Simulation summary

At the r2SCAN meta-GGA level, CaO4 in C2/c shows a volume of 11.0 Å³/atom.
At the mBEEF level, monoclinic TaNb4VC3 in Cm (remark: doubtful: it includes the strain energy of another functional's geometry) shows a formation energy of -0.51 eV/atom.
At the r2SCAN+rVV10 level, trigonal VMo2TaSe8 in P3m1 shows a spin polarisation near the Fermi level of -9.33 % and a largest spin moment on one atom of 1.139 μB.
At the DFT (PBEsol) level, tetragonal Co4PtNi4 in I4/mmm (+2.4% [100] uniaxial strain, lateral dimensions fixed) shows a net magnetic moment of 1.06 μB/atom.
According to DFT (PBEsol), alpha-niobium(IV) oxide in I41/a (+1% equibiaxial strain in (001)) (remark: without LO-TO splitting) has a highest zone-center phonon frequency of 733 cm-1.
According to r2SCAN meta-GGA, monoclinic Be2Si2NAs3 in C2 has a volume of 15.6 Å³/atom.
According to r2SCAN meta-GGA, tetragonal HfTiGe in P4/nmm (+3% equibiaxial strain in (110)) has a volume of 18.4 Å³/atom.
At the HSE06 hybrid DFT level, HfTi3N2 in P4mm (+1.5% uniaxial strain along [001]) shows a density of states within about 0.2 eV of the Fermi level of 0.334 states/eV per atom, an energy relative to the unstrained cell of 2.092 meV/atom and a uniaxial stress, positive in tension of 3.422 GPa.
At the LDA+U level, orthorhombic FeWO4Cl in Pmmn (all spins aligned parallel) shows a largest spin moment on one atom of 3.833 μB.
At the evGW0@r2SCAN level, orthorhombic Cs3H2F in Immm shows a calculated smallest direct gap of 5.589 eV and a median energy of the optical transitions of 14.12 eV.
According to HSE06 hybrid DFT, monoclinic C5FeSe5 in C2/c has a calculated smallest direct gap of 2.461 eV.
At the WC level, tetragonal BaCu2O2 in I41/amd shows a volume of 16.1 Å³/atom. As measured, it has a volume of 16.48 Å³/atom (diffraction).
At the r2SCAN meta-GGA level, rhombohedral CdMoF6 in R-3 (+1.6% equibiaxial strain in (0001)) shows a lattice constant a of 5.303 Å, a lattice constant c of 14.83 Å, a density of 4.445 g/cm³, a mean distance to the nearest neighbour of 1.994 Å, a shortest distance from Mo to its first shell of neighbours of 1.960 Å and a longest distance from Mo to its first shell of neighbours of 1.960 Å.
According to r2SCANh, orthorhombic Al3BAs3Sb in Amm2 (-3% [001] uniaxial strain, lateral dimensions fixed) has a calculated band gap of 1.48 eV.
At the HSE06 hybrid DFT level, monoclinic AgSnZnMnSe4 in C2 (++− spin pattern) shows a largest spin moment on one atom of 4.247 μB.
At the PET-OMat-S (machine-learned potential) level, C4H7BrINTe2 in Cc (+1% uniaxial strain along [001]) shows a volume of 18.6 Å³/atom.